Calculated properties

Calculations on Li6Hf2O7 in #15 (uniaxial strain ε = -1.2% along [100]) with PBE yield a length of lattice vector a of 10.30 angstrom, a unit cell dimension b of 6.000 angstrom, a c-axis lattice parameter of 10.20 angstrom, a density of 5.466 g/cm^3, a ⟨d_NN⟩ of 2.001 angstrom and a minimum first-shell coordination distance d_min of Hf of 2.031 angstrom. Experimentally, Li6Hf2O7 (C2/c) has a = 10.416, b = 5.968, c = 10.159 Å (powder X-ray diffraction, on the paper's own axes).
Calculations on Sc2GaAl3N6 in #8 (-1% (100) biaxial strain) with PBE yield a length of lattice vector a of 9.541 angstrom, a unit cell dimension b of 4.285 angstrom, a c-axis lattice parameter of 5.954 angstrom, a density of 4.649 g/cm^3, a ⟨d_NN⟩ of 2.059 angstrom and a minimum first-shell coordination distance d_min of Al of 1.995 angstrom.
With PBE, we obtain for ThCr2Si2-type BaRu2As2 (-1.5% (001) biaxial strain) a length of lattice vector a of 4.132 angstrom, a c-axis lattice parameter of 12.58 angstrom, a density of 7.567 g/cm^3, a ⟨d_NN⟩ of 2.637 angstrom, a minimum first-shell coordination distance d_min of Ba of 3.467 angstrom and a longest Ba bond length in the first coordination shell of 4.423 angstrom. In experiments on unstrained BaRu2As2 (ThCr2Si2-type tetragonal, I4/mmm), a = 4.152, c = 12.25 Å (300 K, powder XRD).
With PBE, we obtain for V3Al in #223 (spin-polarized, FM) a length of lattice vector a of 4.805 angstrom, a density of 5.383 g/cm^3 and a ⟨d_NN⟩ of 2.473 angstrom. Experimentally, V3Al (A15, Pm-3n) has a = 4.829 Å.
Calculations on Sn2PbSi in #25 (+1.5% (001) biaxial strain) with PBE yield a length of lattice vector a of 4.588 angstrom, a unit cell dimension b of 4.656 angstrom, a c-axis lattice parameter of 6.439 angstrom, a density of 5.706 g/cm^3, a ⟨d_NN⟩ of 2.764 angstrom and a minimum first-shell coordination distance d_min of Si of 2.708 angstrom.
Calculations on Pt2Pd2GeSi3 in Pm (-3% biaxial strain in the (001) plane) with LDA yield a length of lattice vector a of 5.399 angstrom, a unit cell dimension b of 3.452 angstrom, a c-axis lattice parameter of 6.181 angstrom, a density of 10.95 g/cm^3, a ⟨d_NN⟩ of 2.402 angstrom and a minimum first-shell coordination distance d_min of Ge of 2.475 angstrom.
Calculations on Gd2Ru3Sn9 in Cmcm with PBE+U yield a length of lattice vector a of 14.63 angstrom, a unit cell dimension b of 8.286 angstrom and a c-axis lattice parameter of 10.37 angstrom.
With PBEsol, we obtain for clinoenstatite (MgSiO3) in #14 a length of lattice vector a of 9.398 angstrom, a unit cell dimension b of 8.819 angstrom, a c-axis lattice parameter of 5.175 angstrom, a density of 3.197 g/cm^3, a ⟨d_NN⟩ of 1.701 angstrom and a conventional-cell β of 103.5 °. Experimentally, MgSiO3 (P21/c) has a = 9.619, b = 8.832, c = 5.177 Å (on the paper's own axes) and a density of 3.2 g/cm³ (clinoenstatite).